Simulation summary

## PtS (P42/m)
r²SCAN+D4 results
mass density: 11.06 g/cm³
signed distance to the hull of all other phases (positive above): 23 meV per atom
experiment: PtS (cooperite, P42/mmc): density = 10.254 g/cm³ (298 K, X-ray diffraction)

## F6O11Tc4 (P-1, No. 2)
r²SCAN+rVV10 with independent particles and HSE06's gap, where absorption reaches 1 per μm results
E(α = 1 μm⁻¹): 2.35 eV

## zinc thioaluminate (I-42m, No. 121)
DFT-PBEsol results
PBEsol (∂P/∂T)_V at 300 K: 0.99 MPa/K

## ThAl2 (P6/mmm)
DFT-r2SCAN results
lowest principal value of ρe-ph at 300 K from the r2SCAN functional: 16.71 uOhm cm
ρ_max/ρ_min over crystal directions in r2SCAN: 1.49
phonon contribution to the resistivity at 77 K (Ziman formula, r2SCAN meta-GGA): 2.77 uOhm cm
temperature coefficient of the phonon-limited resistivity at 300 K in r2SCAN: 0.38 % per K
r2SCAN Drude scattering time τ at 300 K: 57.6 fs
ħω_p (r²SCAN): 2.13 eV

## AuIrTe4 (P-3m1, No. 164)
r²SCAN+D4 results
calculated electronic band gap: 0.00 eV

## HfK2Se3 (C2/m, No. 12)
r²SCAN+rVV10 results
volume per atom: 27.8 Å3/atom

## GeMgMn (P4/nmm, No. 129)
DFT-r2SCAN results
E_form: -0.30 eV atom⁻¹

## MoSe2 (P-6m2)
DFT-HSE06 results
calculated electronic band gap: 1.62 eV
experiment: MoSe2 (P-6m2): optical gap = 1.63 eV (film, 1 layer, 8 K, photoluminescence)

## Ce2SbON (Cmme)
DFT-r2SCAN results
volume per atom: 20.1 Å3/atom

## CaGeTe2 (Fd-3m, No. 227)
r²SCAN+rVV10 results
mass density: 5.18 g/cm³
signed distance to the hull of all other phases (positive above): 101 meV per atom
energy of cohesion: 3.72 eV atom⁻¹

## aluminum thiophosphate (P222, No. 16)
DFT-HSE06 results
calculated Eg^dir: 3.90 eV

## ZnGeN2 (C222)
DFT-HSE06 results
magnetic moment: 0.00 μB per atom

## Bi3ClS2Se2 (C2/m, No. 12)
DFT-HSE06 results
calculated Eg^dir: 1.51 eV

## cubic perovskite BRh3Sc
DFT-r2SCAN results
ħω_p (r²SCAN): 3.72 eV
ρ(300 K) for 8 nm × 8 nm wire from r2SCAN: 45.0 uOhm cm
phonon contribution to the resistivity at 77 K (Ziman formula, r2SCAN meta-GGA): 4.50 uOhm cm
temperature coefficient of the phonon-limited resistivity at 300 K in r2SCAN: 0.37 % per K
electron momentum relaxation time at 300 K (Drude model): 12.7 fs
ρ_max/ρ_min over crystal directions in r2SCAN: 1

## AgO4VZn (I-4, No. 82)
DFT-HSE06 results
calculated electronic band gap: 3.67 eV

## B2O8TiW (I-4m2, No. 119)
DFT-r2SCAN results
volume per atom: 8.4 Å3/atom

## BaAuSn3 (I4mm)
DFT-PBEsol results
line resistivity at 8 nm linewidth and 300 K (square cross-section): 31.8 uOhm cm

## TlHCl2 (I4/mcm)
DFT-r2SCAN results
magnetic moment: 0.00 μB per atom

## CrCu2S4Sn (I-42m, No. 121)
r²SCAN+rVV10 results
volume per atom: 19.9 Å3/atom

## MgPtSi (Pnma, No. 62)
DFT-PBE results
magnetic moment: 0.00 μB per atom

## MgCd3Se4 (I-42m)
rev-vdW-DF2 results
magnetic moment: 0.00 μB per atom

## calcium selenite (P21/m, No. 11)
r²SCAN+rVV10 results
magnetic moment: 0.00 μB per atom

## BC2Ca3 (P4/mmm, No. 123)
DFT-r2SCAN results
mass density: 2.34 g/cm³
energy of cohesion: 4.73 eV atom⁻¹
DOS at EF: 0.239 per eV per atom

## AsSiTa (P4/nmm, No. 129)
optB86b-vdW results
volume per atom: 16.1 Å3/atom
experiment: volume = 16.03 Å³/atom (diffraction)